First-principles data

At the r²SCAN level, K2GeCl6 [I4/m] shows a formation energy of -1.58 eV per atom.
At the MACE-MPA-0 (machine-learned potential) level, VSe [P63/mmc] (under biaxial strain of -1.2% in the (10-10) plane) (remark: not the ground state) shows an E_strain of 0.694 meV per atom and a half-trace of the in-plane stress tensor (compression negative) of -0.512 GPa.
At the LDA level, AgPd2Zn [P4/mmm] (started as P4/mmm) (remark: without LO-TO splitting) shows an ω_max(Γ) of 230 cm⁻¹.
According to OFR2, VTi2Si3C6 [P3m1] has an average DOS within approximately ±0.4 eV of the Fermi level of 0.288 states/eV per atom.
According to GGA-PBEsol, CoNiSi [Pnma] has a V/N of 10.4 Å³/atom.
According to PET-OMAD-S (machine-learned potential), Cu2InSeS2 [Cc] has a V/N of 20.3 Å³/atom.
Experiment gives CaO (Fm-3m) a density of 3.34 g/cm³ (cubic, 298 K) and a = 4.818 Å (B1, 298 K, recovered after high-pressure laser heating, powder XRD). According to rev-vdW-DF2, rock-salt CaO [Fm-3m] has a theoretical density of 3.365 g/cm3, an average nearest-neighbor distance of 2.401 angstrom, a cell length a of 4.801 angstrom and a mean distance d_avg of the 3 nearest atoms from the Ca site of 2.401 angstrom.
Measurements on Sb2O3 (valentinite (orthorhombic), Pccn) find a = 4.917, b = 12.478, c = 5.414 Å (300 K, powder XRD full-profile refinement, on the paper's own axes). According to GGA-PBEsol, valentinite (Sb2O3) (uniaxially strained by -2.25% along [001]) (remark: doubtful) has a cell length b of 12.25 angstrom.
According to r2SCAN-L, AgPdSc2 [Fm-3m] has an average DOS within approximately ±0.2 eV of the Fermi level of 0.807 states/eV per atom and an average vF of 4.706 10⁵ m/s.
At the HISS level, HfVSe2Te2 [Cm] shows a total magnetic moment per atom of 0.28 μB per atom.
At the r²SCAN level, Cu2Pd3W [P4/mmm] (under biaxial strain of +2% in the (001) plane) shows a cell length a of 2.830 angstrom, a c-axis length of 10.45 angstrom, a theoretical density of 12.50 g/cm3, an average nearest-neighbor distance of 2.628 angstrom, a minimum first-shell distance around Pd of 2.583 angstrom and a longest Pd bond length in the first coordination shell of 2.830 angstrom.
At the PBEsol+DMFT level, Y3Ni2MnAl3 [P-62m] (-1.5% biaxial strain in the (0001) plane) shows a maximum dynamically screened moment of a d shell in the paramagnetic state of 2.705 μB and a max. d-shell μ_inst of 3.040 μB.
According to r²SCAN, CdHgSSe [P3m1] (-1.6% biaxial strain in the (0001) plane) has a V/N of 27.0 Å³/atom.
At the r²SCAN level, MgCd4S5 [I-4m2] shows a lowest zone-center optical phonon frequency (negative if imaginary) of 43.00 cm⁻¹.
According to vdW-DF3-opt1, AlLiS2 [I-42d] (remark: without LO-TO splitting) has an ω_max(Γ) of 435 cm⁻¹.
Measurements on TiBaO3 (Amm2) find a volume of 12.85 Å³/atom (diffraction). According to MACE-MPA-0 (machine-learned potential), orthorhombic TiBaO3 has a V/N of 13.5 Å³/atom.
According to optB88-vdW, Ga4In2Te3S3 [Cm] (sheared by +2.25% between the [010] and [001] axes) has an E_strain of 0.400 meV per atom and a tangential stress of 0.202 GPa.
According to r²SCAN, V2MgP2O10 [C2/m] (uniaxially strained by +1% along [010]) has a maximum atom-resolved spin moment of 1.045 μB, an E_strain of 0.857 meV per atom and a uniaxial stress (tension positive) of 2.733 GPa.
At the r²SCAN level, AlInScAg [Pmmm] (uniaxially strained by -1.5% along [010]) shows a longest Ag bond length in the first coordination shell of 3.032 angstrom and an average Poisson strain of 0.464 %.
According to PBEsol+DMFT, HfTiGe [P4/nmm] (+1% biaxial strain in the (110) plane) has a maximum dynamically screened moment of a d shell in the paramagnetic state of 0.291 μB, a max. d-shell μ_inst of 1.657 μB and a quasiparticle mass enhancement factor m*/mb of 1.236.
At the LDA level, WAs [Cmcm] shows an average DOS within approximately ±0.4 eV of the Fermi level of 0.559 states/eV per atom.
According to HSE, Cs3SbO4 [Imm2] has a formation energy of -1.55 eV per atom.
According to r2SCAN+rVV10, C5FeO5 [C2/c] has an electron band mass of 3.71 m0.
At the GGA-PBEsol level, ZnMn [P4/mmm] (120° spin-spiral state) shows a total magnetic moment per atom of 0.00 μB per atom.